Simulation summary

compound & symmetry & case & theory & remark & result & measured \\
\hline
GaAl$_{2}$N$_{3}$(10-11) surface & P3m1, no. 156 & - & DFT (r2SCAN) & may be polar & E$_{surf}$ 2.8 J m-2 & - \\
Sn$_{2}$OI$_{2}$(11-2) surface & C2/m, no. 12 & - & HSE06, as a correction to r²SCAN+rVV10 & - & HSE06 ionisation potential (IP) 5.05 eV & - \\
K2Sn2O3 & P42/nnm & - & DFT (r2SCAN) & - & volume 21 Å³ per atom & K2Sn2O3 (R-3m): volume 21.28 Å³/atom (diffraction) \\
V$_{2}$W$_{8}$Mo$_{2}$O$_{35}$ & C2, no. 5 & - & a fit to the RPA's screening (on r²SCAN's bands) & - & range-separation parameter μ 1.28 Å⁻¹ & - \\
Pr$_{4}$N$_{2}$F & R-3m, no. 166 & - & DFT (PBEsol) & 4f levels left out & theoretical E$_{g}$ 0.0 eV & - \\
Al$_{3}$MoO$_{6}$ & R-3, no. 148 & - & r²SCAN+U & - & bulk modulus 239 GPa & - \\
CsRb(SH)(SeH) & P21/m & - & r²SCAN+rVV10 & - & volumetric mass density 3.15 g cm⁻³; energy above the lowest-energy combination of other phases 33 meV/atom; cohesive energy of the solid 2.89 eV atom⁻¹ & - \\
Bi3Ta4SbO16 & P2/c & - & DFT (r2SCAN) & - & volumetric mass density 8.65 g cm⁻³; energy above the lowest-energy combination of other phases 0 meV/atom; cohesive energy of the solid 6.04 eV atom⁻¹ & - \\
Ti$_{7}$V$_{2}$Sn$_{2}$C$_{8}$ & P-3m1, no. 164 & - & DFT (r2SCAN) & - & formation energy per atom -0.8 eV atom⁻¹ & - \\
InSiS$_{3}$ & P-31m, no. 162 & - & optB86b-vdW & - & theoretical E$_{g}$ 1.1 eV & - \\
Ga2GeTe & P-4m2 & - & r²SCAN+rVV10 & - & G-modulus 34 GPa; Young's modulus 85 GPa & - \\
HgMnTe3O12 & P2/c & - & r²SCAN+U & - & formation energy per atom -1.1 eV atom⁻¹ & - \\
LuY$_{3}$O$_{6}$ & R-3, no. 148 & - & hybrid DFT (HSE06) & - & volume 15 Å³ per atom & - \\
Li2Mg3ZrO6 & C2/m & - & an optimally tuned hybrid with spin-orbit coupling & - & theoretical E$_{g}$ 7.6 eV & - \\
HgBe$_{31}$Te$_{32}$ & P-43m, no. 215 & - & DFT (r2SCAN) & - & magnetic moment per atom 0.0 μB/atom & - \\
Mn$_{5}$Co$_{3}$B$_{32}$ & P2/m, no. 10 & pH: 0 & a Pourbaix diagram (r²SCAN, with tabulated energies of ions and oxides) & - & Pourbaix decomposition energy at pH 0 and 0.3 V 3.52 eV atom⁻¹; fraction of atoms, not counting oxygen and hydrogen, that pass into solution or the gas phase at pH 0 and a potential of 0.3 V 100 %; V(O-containing solid products)/V(parent) at pH 0, E = 0.3 V 0.0 & - \\
In$_{19}$As$_{14}$Te$_{7}$ & P31m, no. 157 & - & DFT (r2SCAN) & - & magnetic moment per atom 0.0 μB/atom & - \\
MgHf$_{2}$N$_{3}$(001) surface & Immm, no. 71 & - & DFT (r2SCAN) & - & E$_{vac}$ − E$_{F}$ 1.9 eV & - \\
AgAlSiSe$_{4}$ & I-4, no. 82 & - & hybrid DFT (HSE06) & - & theoretical E$_{g}$ 3.1 eV & - \\
NbNi$_{2}$Cu & I4/mmm, no. 139 & - & DFT (r2SCAN) & - & magnetic moment per atom 0.0 μB/atom & - \\
Y4Th3OsGe2Si10 & Pm & - & DFT (r2SCAN) & - & volume 20 Å³ per atom & - \\
Ba2Lu2Se5 & Cmc21 & - & DFT (r2SCAN) & - & bulk modulus 41 GPa & - \\
CsNi$_{3}$Ge$_{4}$ & R-3m, no. 166 & - & DFT (PBEsol) & - & volumetric mass density 6.45 g cm⁻³; energy above the lowest-energy combination of other phases 88 meV/atom; density of states at the Fermi level 0.52 per eV per atom & - \\
AgWS2I & P2/c & - & G0W0 from r²SCAN (with r²SCAN's spin-orbit coupling added) & - & theoretical G0W0+SOC direct band gap 1.98 eV; theoretical G₀W₀+SOC gap difference E$_{g}$(direct) − E$_{g}$(fundamental) 0.25 eV & - \\
Al8Sb2Te9 & P21 & - & r²SCAN+rVV10 & - & formation energy per atom -0.4 eV atom⁻¹ & - \\
Cs$_{4}$Cu$_{21}$Au$_{15}$(0001) surface & P-3m1, no. 164 & - & r²SCAN+rVV10 & - & E$_{surf}$ 0.1 J m-2 & - \\
HfTa$_{2}$ON$_{4}$ & Cmcm, no. 63 & - & hybrid DFT (HSE06) & - & theoretical smallest direct band-gap energy E$_{g}$,dir 3.24 eV; theoretical band gap in the presence of spin-orbit coupling 2.74 eV; volumetric mass density 9.56 g cm⁻³; energy above the lowest-energy combination of other phases 42 meV/atom & - \\
In$_{12}$Ga$_{11}$Sn$_{2}$P$_{23}$ & Pmm2, no. 25 & - & r²SCANh & - & formation energy per atom -0.4 eV atom⁻¹ & - \\
Ta$_{6}$NiRh & Pm-3, no. 200 & - & DFT (r2SCAN) & - & volumetric mass density 15.59 g cm⁻³; cohesive energy of the solid 7.45 eV atom⁻¹; density of states at the Fermi level 0.599 per eV per atom & - \\
Hf3GaN & Cmcm & - & DFT (r2SCAN) & - & volume 16 Å³ per atom & - \\
ZrNb$_{2}$C$_{2}$ & Immm, no. 71 & - & DFT (r2SCAN) & - & volume 14 Å³ per atom & - \\
L12 Pd$_{3}$Pb & - & - & DFT (r2SCAN) & - & magnetic moment per atom 0.0 μB/atom & - \\